First-principles data

beta-SnS (Cmcm) | r²SCAN+rVV10 | volume: 23.9 Å^3/atom [measured: SnS (Pnma): volume 24.19 Å³/atom (diffraction)]
(015) Pd<sub>4</sub>Ag<sub>3</sub> surface (Immm, no. 71) | DFT-r2SCAN | surface energy σ: 1.36 J/m²